DFT results

When K2ZnZrS4 in F-43m is calculated with GGA-PBE, the computed VBM–CBM gap is 1.69 eV.
We ran GGA-PBE on fluorite cadmium difluoride in Fm-3m (+2.4% biaxial strain in the (111) plane, other dimensions held) and found that its computed VBM–CBM gap is 2.71 eV. Measurements on unstrained CdF2 (cubic fluorite, Fm-3m) find a band gap of 8.0 eV.
We ran PET-OMAD-S (machine-learned potential) on BiInPd4Y4 in P4/m and found that its average volume per atom is 21.7 Å³ per atom.
We ran GGA-PBE on RbCaCl3 in Pm-3m and found that its Poisson's ratio ν_H in the Hill approximation is 0.267, its isotropic aggregate V_P is 4.158 km/s, its transverse sound velocity v_t of the polycrystalline aggregate is 2.346 km/s and its Debye temperature from elastic constants is 244.6 K.
When CdSnGe2O7 in C2 (-2.4% biaxial strain in the (001) plane) is calculated with HSE06@PBE, the computed VBM–CBM gap is 3.72 eV.
We ran GGA-PBEsol on Mn2FePtNi4 in Pmm2 and found that its mass per unit volume is 10.80 g/cc, its mean nearest-neighbor separation is 2.490 angstrom, its unit-cell edge length a is 3.574 angstrom, its lattice constant b is 3.581 angstrom, its lattice parameter c is 7.156 angstrom and its Fe-site bond length averaged over the 12 nearest neighbours is 2.528 angstrom.
When Sn3Eu3Sr11P12 in R3 is calculated with PBE+U, the unit-cell edge length a is 12.81 angstrom and the lattice parameter c is 17.16 angstrom.
When vacancy-ordered double perovskite rubidium hexachlorotellurate(IV) (-3.6% biaxial strain in the (001) plane, other dimensions held) is calculated with AM05, the hole effective mass (harmonic mean over directions) is 1.705 m_0, the elastic strain energy is 6.277 meV/atom and the average in-plane stress (tensile positive) is -0.989 GPa.
When brookite titanium(IV) oxide in Pbca (+1.5% biaxial strain in the (100) plane) is calculated with GGA-PBE, the average volume per atom is 11.1 Å³ per atom. As measured, unstrained TiO2 (Pbca) has a volume of 10.72 Å³/atom (diffraction).
When V4SeTe7 in P3m1 is calculated with LDA, the electronic DOS in a window of about ±0.4 eV centered on the Fermi energy is 0.772 states/eV per atom, the spin polarization near the Fermi level is -10.27 % and the largest atomic spin magnetic moment is 0.556 μB.
We ran GGA-PBE on Ni2IrTa3 in Pmma and found that its average volume per atom is 15.0 Å³ per atom.
When Cs2SiCl2F4 in I4/mmm (+0.5% biaxial strain in the (110) plane) is calculated with r²SCAN, the lattice strain perpendicular to the (110) planes is -0.380 %.
When TiWCSi in R3m is calculated with r²SCAN, the E_f is -0.35 eV per atom.
When PbHgOs4 in P-6m2 is calculated with SCAN, the magnetic moment per atom is 0.35 μ_B/atom.
We ran GGA-PBE on Tl2FeGeTe4 in I-42m (remark: doubtful: it includes the strain energy of another functional's geometry) and found that its E_f is -0.09 eV per atom.
We ran LDA (VWN) on cubic perovskite europium(II) titanate and found that its largest atomic spin magnetic moment is 6.614 μB.
When Sn2Ir in Fm-3m is calculated with CHGNet 0.3.0 (machine-learned potential), the G_VRH is 4.84 GPa, the VRH Young's modulus is 14.31 GPa, the elastic stiffness coefficient c11 is 128.1 GPa, the elastic stiffness coefficient c12 is 102.3 GPa, the elastic stiffness coefficient c44 is 2.15 GPa and the Poisson's ratio ν_H in the Hill approximation is 0.478.
When Hf2TaNbC4 in C2/m (-1.5% biaxial strain in the (001) plane) is calculated with PET-OMat-S (machine-learned potential), the elastic strain energy is 10.11 meV/atom and the average in-plane stress (tensile positive) is -9.326 GPa.
We ran GGA-PBEsol on Mn4LiO8 in R-3m (+2% uniaxial strain along [0001], other dimensions held) and found that its mean nearest-neighbor separation is 1.926 angstrom, its distance from oxygen to the closest atom in its first coordination shell is 1.892 angstrom and its longest O–neighbour distance in the first coordination sphere is 1.927 angstrom.
We ran PBEsol+D3(BJ) on Sn4S3Se5 in Cm (+2% biaxial strain in the (100) plane, other dimensions held) (remark: doubtful) and found that its conduction-band effective mass is 0.30 m_0.
We ran GGA-PBEsol on barium calcium tungsten oxide (Ba2CaWO6) in Fm-3m (-0.8% biaxial strain in the (001) plane) and found that its mass per unit volume is 6.774 g/cc, its mean nearest-neighbor separation is 2.160 angstrom, its distance from calcium to the closest atom in its first coordination shell is 2.239 angstrom, its longest Ca–neighbour distance in the first coordination sphere is 2.278 angstrom and its lattice strain perpendicular to the (001) planes is 0.418 %.
When L10 FePd in P4/mmm (at 1.5 GPa) is calculated with GGA-PBEsol, the average volume per atom is 13.1 Å³ per atom.
When hafnium zirconate (HfZrO4) in Pc (+3% biaxial strain in the (001) plane) is calculated with revPBE, the computed VBM–CBM gap is 3.71 eV.
We ran GGA-PBE on Cu3Ca2Ba2HgO8 in P4/mmm (+0.75% biaxial strain in the (100) plane) and found that its electronic DOS in a window of about ±0.4 eV centered on the Fermi energy is 0.144 states/eV per atom.
We ran PET-OMAD-S (machine-learned potential) on MgNaAs in P4/nmm (at 1 GPa) and found that its average volume per atom is 22.2 Å³ per atom. In experiments on MgNaAs (P4/nmm) at ambient pressure, the volume is 23.18 Å³/atom (diffraction).
When InKS2 in R-3m (+0.75% biaxial strain in the (0001) plane) is calculated with MACE-MPA-0 (machine-learned potential), the elastic strain energy is 0.883 meV/atom and the average in-plane stress (tensile positive) is 0.760 GPa.
When Cu3Co3V2 in C2/m (-4.5% uniaxial strain along [001], other dimensions held) is calculated with GGA-PBEsol, the mean nearest-neighbor separation is 2.400 angstrom, the distance from cobalt to the closest atom in its first coordination shell is 2.397 angstrom and the longest Co–neighbour distance in the first coordination sphere is 2.589 angstrom.
When hexagonal La2O3 in P-3m1 (at 6 GPa) is calculated with GGA-PBEsol, the static ε_r is 22.0. Measurements on La2O3 (hexagonal, P-3m1) at ambient pressure find a static permittivity of 30.
We ran GGA-PBEsol on ScLu2YO6 in R3 (+1% biaxial strain in the (11-20) plane, other dimensions held) and found that its elastic strain energy is 2.197 meV/atom and its average in-plane stress (tensile positive) is 2.855 GPa.
When Ta2LiNaO6 in R32 (+4.5% uniaxial strain along [1-100], other dimensions held) is calculated with HSE06@PBE, the computed minimum vertical band gap is 4.567 eV.
When Al2NbTi in Amm2 is calculated with optB88-vdW (remark: doubtful: it includes the strain energy of another functional's geometry), the E_f is -0.36 eV per atom.
We ran SevenNet-l3i5 (machine-learned potential) on Ga2YLaO6 in P4/mmm and found that its average volume per atom is 11.6 Å³ per atom.